Computed values

compound	symmetry	system	method	calculated band-gap energy [eV]	lab value
Zr3In2Al	P4/mmm	-	HSEsol	0.00	-
WTe3Se8	R-3m, #166	at a pressure of 1 GPa	HISS	0.00	-
NaBO2	C2/c, #15	constrained to the AgBO2 lattice	MGGAC	4.65	-
CsCaCO3F	P-6m2, #187	-	PBE0	6.93	-
Lu6In3PN2	C2/m, #12	-	HSE12s	0.00	-
ZrAuGe2	P4/nmm, #129	constrained to the ZrCuGe2 lattice	BLYP	0.00	-
Al3BN2As2	P3m1, #156	constrained to the Al3BN2P2 lattice	HISS	0.00	-
CaAg2La	Fm-3m, #225	-	HISS	0.00	-
HfNbVN3	P312	-	HISS	0.00	-
NbMoCr2C2	P4mm, #99	-	DFT-r2SCAN	0.00	-
BaLuO6Br	P312, #149	-	DFT-PBEsol	1.04	-
Mg6ZrS8	Fm-3m, #225	-	DFT-HSE06	3.01	-
HgCu4	I4/m, #87	-	SCAN+rVV10	0.00	-
AsSeCl	R3m, #160	-	MGGAC	1.75	-
Cu3InSb2	I4/mmm	-	DFT-HSE06	0.00	-
3R beta-CuCNS	R3m, #160	-1% axial strain in the [11-20] direction	PBEsol0	4.05	unstrained CuCNS (beta, hexagonal (rhombohedral), R3m): band gap 3.6 eV (powder, UV-visible absorption)